Simulation summary

We ran r2SCAN+U on Cu4GeO4 (P4_2/nmc) and found that its highest Γ-point phonon frequency without LO–TO splitting is 789 cm^-1, its fraction of the total IR intensity in the strongest line is 32 %, its I_IR of the most intense line is 755 km/mol per formula unit and its total integrated infrared absorption intensity per unit volume is 16.27 km/mol per Å³.
When Th2CoB10 (Pbam) is calculated with DFT (r2SCAN), the highest Γ-point phonon frequency without LO–TO splitting is 1176 cm^-1, the minimum optical vibrational frequency is 84 cm^-1 and the rms vibrational wavenumber is 609 cm^-1.
When Ni3MnO4 (Pm-3m) is calculated with r2SCAN+U, the highest Γ-point phonon frequency without LO–TO splitting is 509 cm^-1, the fraction of the total IR intensity in the strongest line is 91 %, the I_IR of the most intense line is 4272 km/mol per formula unit, the total integrated infrared absorption intensity per unit volume is 61.32 km/mol per Å³ and the strongest IR peak wavenumber is 333 cm^-1.
When SrCu2O3 (Cmmm) is calculated with r2SCAN+U, the highest Γ-point phonon frequency without LO–TO splitting is 600 cm^-1, the fraction of the total IR intensity in the strongest line is 35 %, the I_IR of the most intense line is 1137 km/mol per formula unit, the total integrated infrared absorption intensity per unit volume is 40.80 km/mol per Å³ and the strongest IR peak wavenumber is 503 cm^-1.
When CuTaO3 (R-3) is calculated with r2SCAN+U, the highest Γ-point phonon frequency without LO–TO splitting is 746 cm^-1, the fraction of the total IR intensity in the strongest line is 37 %, the I_IR of the most intense line is 1740 km/mol per formula unit, the total integrated infrared absorption intensity per unit volume is 80.08 km/mol per Å³ and the strongest IR peak wavenumber is 264 cm^-1.
When monoclinic BIT is calculated with r2SCAN+U, the highest Γ-point phonon frequency without LO–TO splitting is 848 cm^-1, the fraction of the total IR intensity in the strongest line is 15 %, the I_IR of the most intense line is 4570 km/mol per formula unit, the total integrated infrared absorption intensity per unit volume is 123.09 km/mol per Å³ and the strongest IR peak wavenumber is 245 cm^-1.
We ran PBEsol+U on BaCo2(PO4)2 (R-3) and found that its highest Γ-point phonon frequency without LO–TO splitting is 1136 cm^-1, its strongest IR peak wavenumber is 899 cm^-1, its fraction of the total IR intensity in the strongest line is 47 %, its I_IR of the most intense line is 4060 km/mol per formula unit and its total integrated infrared absorption intensity per unit volume is 55.06 km/mol per Å³.
When CaCu2O2 (I41/amd) is calculated with r2SCAN+U, the highest Γ-point phonon frequency without LO–TO splitting is 623 cm^-1, the fraction of the total IR intensity in the strongest line is 31 %, the I_IR of the most intense line is 687 km/mol per formula unit and the total integrated infrared absorption intensity per unit volume is 33.95 km/mol per Å³.
We ran r2SCAN+U on copper(I) gallium oxide (I-4m2) and found that its highest Γ-point phonon frequency without LO–TO splitting is 712 cm^-1, its fraction of the total IR intensity in the strongest line is 47 %, its I_IR of the most intense line is 770 km/mol per formula unit and its total integrated infrared absorption intensity per unit volume is 30.31 km/mol per Å³. In experiments on CuGaO2 (rhombohedral delafossite, R-3m), the highest zone-centre phonon is 729 cm⁻¹ (Raman spectroscopy).
When BaAu11Sn (C2/m) is calculated with DFT (r2SCAN), the highest Γ-point phonon frequency without LO–TO splitting is 202 cm^-1 and the minimum optical vibrational frequency is -30 cm^-1.
When LaPd2Cd3 (P6/mmm) is calculated with DFT (r2SCAN), the highest Γ-point phonon frequency without LO–TO splitting is 209 cm^-1, the minimum optical vibrational frequency is 46 cm^-1 and the La vibrational wavenumber (in phase with its own images) is 72 cm^-1.
When Zn3Mn5O8 (P1) is calculated with r2SCAN+U, the highest Γ-point phonon frequency without LO–TO splitting is 530 cm^-1, the fraction of the total IR intensity in the strongest line is 34 %, the I_IR of the most intense line is 2790 km/mol per formula unit and the total integrated infrared absorption intensity per unit volume is 40.01 km/mol per Å³.
When Si2OS3 (P-4n2) is calculated with DFT (r2SCAN), the highest Γ-point phonon frequency without LO–TO splitting is 1116 cm^-1, the position of the strongest Raman peak between 120 and 400 cm⁻¹ is 389 cm^-1, the dS/dΩ of the strongest Raman line within 120–400 cm⁻¹ is 434.1 10⁻⁹ per cm and steradian, the integrated intensity of the strongest Raman peak between 120 and 400 cm⁻¹ relative to the whole spectrum is 40 % and the total Raman dS/dΩ (non-LO modes, 120–400 cm⁻¹) is 924.4 10⁻⁹ per cm and steradian.
We ran r2SCAN+rVV10 on BaPr3Cu4 (Pmmm) and found that its highest Γ-point phonon frequency without LO–TO splitting is 203 cm^-1, its minimum optical vibrational frequency is 28 cm^-1 and its Ba vibrational wavenumber (in phase with its own images) is 41 cm^-1.
When NaPd3Hg5 (P4/nmm) is calculated with DFT (r2SCAN), the highest Γ-point phonon frequency without LO–TO splitting is 149 cm^-1, the minimum optical vibrational frequency is 20 cm^-1 and the Na vibrational wavenumber (in phase with its own images) is 134 cm^-1.
We ran r2SCAN+rVV10 on Ba2Nd7P6 (R-3m) and found that its highest Γ-point phonon frequency without LO–TO splitting is 298 cm^-1, its minimum optical vibrational frequency is 20 cm^-1 and its Ba vibrational wavenumber (in phase with its own images) is 37 cm^-1.
When copper(I) orthovanadate (I-42m) is calculated with r2SCAN+U, the highest Γ-point phonon frequency without LO–TO splitting is 736 cm^-1, the fraction of the total IR intensity in the strongest line is 57 %, the I_IR of the most intense line is 2808 km/mol per formula unit, the total integrated infrared absorption intensity per unit volume is 52.40 km/mol per Å³ and the strongest IR peak wavenumber is 720 cm^-1.
We ran DFT (r2SCAN) on silicon(IV) sulfide (P4/nmm) and found that its highest Γ-point phonon frequency without LO–TO splitting is 631 cm^-1, its position of the strongest Raman peak between 120 and 400 cm⁻¹ is 390 cm^-1, its dS/dΩ of the strongest Raman line within 120–400 cm⁻¹ is 322.3 10⁻⁹ per cm and steradian, its integrated intensity of the strongest Raman peak between 120 and 400 cm⁻¹ relative to the whole spectrum is 41 % and its total Raman dS/dΩ (non-LO modes, 120–400 cm⁻¹) is 572.9 10⁻⁹ per cm and steradian. As measured, SiS2 (bulk chain structure of edge-sharing tetrahedra, Ibam) has a highest zone-centre phonon of 630 cm⁻¹ (Raman).
When pyrochlore Y2Hf2O7 (Fd-3m) is calculated with DFT (r2SCAN), the highest Γ-point phonon frequency without LO–TO splitting is 800 cm^-1, the position of the strongest Raman peak between 120 and 400 cm⁻¹ is 311 cm^-1, the dS/dΩ of the strongest Raman line within 120–400 cm⁻¹ is 165.1 10⁻⁹ per cm and steradian, the integrated intensity of the strongest Raman peak between 120 and 400 cm⁻¹ relative to the whole spectrum is 58 % and the total Raman dS/dΩ (non-LO modes, 120–400 cm⁻¹) is 200.4 10⁻⁹ per cm and steradian.
We ran DFT (r2SCAN) on rubidium bismuth double molybdate (P2_1/c) and found that its highest Γ-point phonon frequency without LO–TO splitting is 976 cm^-1, its dS/dΩ of the strongest Raman line within 120–400 cm⁻¹ is 118.5 10⁻⁹ per cm and steradian, its integrated intensity of the strongest Raman peak between 120 and 400 cm⁻¹ relative to the whole spectrum is 6 % and its total Raman dS/dΩ (non-LO modes, 120–400 cm⁻¹) is 821.0 10⁻⁹ per cm and steradian.
We ran DFT (r2SCAN) on PrScPt4 (F-43m) and found that its highest Γ-point phonon frequency without LO–TO splitting is 228 cm^-1 and its minimum optical vibrational frequency is -20 cm^-1.